crystal, symmetry, case, theory, remark, highest zone-center phonon [cm-1], measured
ScInO₃, "R3c, rhombohedral", +0.5% biaxial strain in the (10-10) plane, MACE-MPA-0 (machine-learned potential), without LO-TO splitting, 601, -
HfNb₃O₈, "Pmmm, orthorhombic", -, MACE-MPA-0 (machine-learned potential), without LO-TO splitting, 627, -
Ti₂CrN₃, "C2/m, monoclinic", -, GGA-PBEsol, without LO-TO splitting, 632, -
Si₆Ge₅Sn, "Cm, monoclinic", -, GFN1-xTB (tight binding), without LO-TO splitting, 465, -
ordered In₀.₇₅Ga₀.₂₅Sb₀.₂₅P₀.₇₅, "R3m, rhombohedral", "-1.5% biaxial strain in the (0001) plane, other dimensions held", r2SCAN meta-GGA, without LO-TO splitting, 323, -
RhSn, "P6₃/mmc, hexagonal", on the lattice of PtSn, GGA-PBE, without LO-TO splitting, 193, -
MoS₂, -, "ultrathin sheet, -2.4% biaxial strain in its plane", GGA-PBE, without LO-TO splitting, 469, -
Ga2AlSbAs2, Pm, -, GGA-PBE, without LO-TO splitting, 344, -
α-BiB₃O₆, -, +2.25% biaxial strain in the (100) plane, GGA-PBE, without LO-TO splitting, 1437, "unstrained BiB3O6 (C2): highest zone-centre phonon 1484 cm⁻¹ (single crystal, 300 K, polarized infrared reflectivity)"
ordered Ba₀.₅Ca₀.₅NbO₃, "P4/mmm, tetragonal", -, MACE-MPA-0 (machine-learned potential), without LO-TO splitting, 620, -
hexagonal Rb3Sb, P63/mmc, -4.5% uniaxial strain along [1-100], MACE-MPA-0 (machine-learned potential), without LO-TO splitting, 93, -
Al3As2Sb, I-4m2, -, GGA-PBEsol, without LO-TO splitting, 365, -
ordered Ga₀.₅Al₀.₅P₀.₅Sb₀.₅, "R3m, rhombohedral", +1% biaxial strain in the (0001) plane, GGA-PBE, without LO-TO splitting, 350, -
Cs₂AgGaCl₆, "P4/mmm, tetragonal", -, PET-OMat-S (machine-learned potential), without LO-TO splitting, 344, -
zinc-blende HgSe, "F-43m, cubic", -1.2% biaxial strain in the (111) plane, GGA-PBE, without LO-TO splitting, 115, "unstrained HgSe (F-43m): highest zone-centre phonon 133 cm⁻¹ (90 K, Raman scattering)"
EuPbTi₂O₆, "P4/mmm, tetragonal", -, MACE-MPA-0 (machine-learned potential), without LO-TO splitting, 650, -
Li2ZnVO4, P-6m2, -, PET-OMat-S (machine-learned potential), without LO-TO splitting, 726, -
alpha-CsPbBr₃, -, -, GGA-PBE, without LO-TO splitting, 76, -
In₃BN₄, "Cm, monoclinic", -, PET-MAD-S 1.6 (machine-learned potential), without LO-TO splitting, 912, -
InAl₂P₃, "I-4m2, tetragonal", -, PET-MAD-S 1.6+D3(BJ) (machine-learned potential), without LO-TO splitting, 439, -
α-Ti, P63/mmc, -2.4% biaxial strain in the (0001) plane, r2SCAN meta-GGA, without LO-TO splitting, 192, -
ScSbSe2Te, R3m, -, PBE+D3(BJ), without LO-TO splitting, 254, -
Zn₂AsBr, "R3m, rhombohedral", +1.5% uniaxial strain along [11-20], PET-OMAD-S (machine-learned potential), without LO-TO splitting, 268, -
RbLi₂CuO₂, "I4mm, tetragonal", -, MACE-MPA-0 (machine-learned potential), doubtful: it relaxed to a cell whose proportions differ from the given one's by over 8%; without LO-TO splitting, 618, -